Calculated properties

formula & method & average volume per atom [Å^3/atom] & experiment \\
\hline
buetschliite (K$_{2}$CaC$_{2}$O$_{6}$) & r2SCAN, at 300 K with vibrations & 14.0 & volume 13.83 Å³/atom (diffraction) \\